DFT results

Q: What does r2SCAN+DMFT at 600 K with a fixed double counting give for FeCo<sub>3</sub>Ge (Cmcm)?
A: The percentage of magnetic-ion-derived states at the poorer edge of the DMFT gap E<sub>g</sub>, reported as 0 if E<sub>g</sub> is zero or set by a wide band is 0.00 %.

Task: estimate the r2SCAN result for Hg<sub>3</sub>Al<sub>2</sub>Se<sub>6</sub> (R3).
Answer: B<sub>0</sub> 36 GPa

Task: estimate the HSE06 result for spinel ZFO.
Answer: magnetic moment per atom 1.4 μ_B/atom

Task: estimate the r2SCAN+U+rVV10 result for CdI2-type nickel dioxide.
Answer: magnetic moment per atom 0.0 μ_B/atom

Task: estimate the r2SCAN+rVV10 result for Cu2ZnSiTe2Se2 (P1).
Answer: density 5.62 g/cm^3, decomposition energy (negative if stable) 32 meV/atom and cohesive energy 3.48 eV per atom

Task: estimate the the RPA on the volume (on r2SCAN's orbitals) result for Hf<sub>2</sub>ZnAl<sub>3</sub> (R-3m).
Answer: RPA equilibrium volume 16.84 Å³/atom

Q: What does r2SCAN give for Mo<sub>2</sub>C (dimolybdenum carbide) (P-31m)?
A: The modulus of rigidity (G) is 155 GPa and the modulus of elasticity is 399 GPa.
When Mo2C (Pbcn) is measured, the shear modulus is 139 GPa (ultrasonic pulse-echo). When Mo2C (phase not stated) is measured, the Young's modulus is 533 GPa (ceramic, 298 K).

Task: estimate the diffusion Monte Carlo on cohesion (with LDA's fixed nodes) result for Mg<sub>2</sub>SeS (R-3m).
Answer: cohesive energy E<sub>coh</sub> from diffusion quantum Monte Carlo 3.71 eV per atom

Task: estimate the r2SCAN result for the (110) surface of Y4AuGa12 (Im-3m).
Answer: surface energy per unit area 1.0 J/m^2

Task: estimate the r2SCAN+rVV10 result for rocksalt cesium fluoride (Fm-3m).
Answer: formation enthalpy -2.9 eV per atom
As measured, CsF (Fm-3m) has a formation enthalpy of -131.67 kcal/mol, or -2.8549 eV/atom (298 K).

Q: What does AMSET (on r2SCAN's bands) give for YAlSe3 (Pm)?
A: The μ<sub>e</sub> in the photovoltaic cell is 16.2 cm² V⁻¹ s⁻¹ and the μ<sub>p</sub> in the cell is 5.9 cm² V⁻¹ s⁻¹.

Q: What does r2SCAN+rVV10 give for Hg<sub>2</sub>SiSe<sub>2</sub>S<sub>2</sub> (C2)?
A: The magnetic moment per atom is 0.0 μ_B/atom.

Q: What does r2SCAN, harmonic give for A-lanthana?
A: The lowest optical phonon frequency ω<sub>opt</sub>(Γ) in r2SCAN (< 0 if imaginary) is 102 cm^-1, the highest q = 0 phonon frequency from the analytic part of the r2SCAN dynamical matrix is 441 cm^-1, the lowest r2SCAN phonon frequency at zone-boundary points q = G/2 (negative if imaginary) is 62 cm^-1, the frequency of the most unstable phonon mode from r2SCAN (negative, or 0 if all modes are stable) is 0 cm^-1, the maximum phonon wavenumber at the r2SCAN level is 558 cm^-1 and the average phonon frequency ⟨ω⟩ calculated with r2SCAN is 253 cm^-1.
In the lab, La2O3 (P-3m1) shows a highest zone-centre phonon of 408 cm⁻¹ (single crystal, Raman spectroscopy).

Q: What does DFT (HSE06) give for SrNi<sub>4</sub>O<sub>8</sub> (R-3m)?
A: The HSE06 starting-point band gap for G0W0 is 1.66 eV.

Q: What does r2SCAN give for Rb<sub>3</sub>Ir<sub>2</sub>H<sub>9</sub> (P6<sub>3</sub>/mmc)?
A: The density is 4.70 g/cm^3, the decomposition energy (negative if stable) is -21 meV/atom and the cohesive energy is 3.07 eV per atom.

Task: estimate the diffusion Monte Carlo on cohesion (with LDA's fixed nodes, against r2SCAN+rVV10) result for cubic potassium hexabromotellurate.
Answer: DMC correction to the cohesive energy -0.11 eV per atom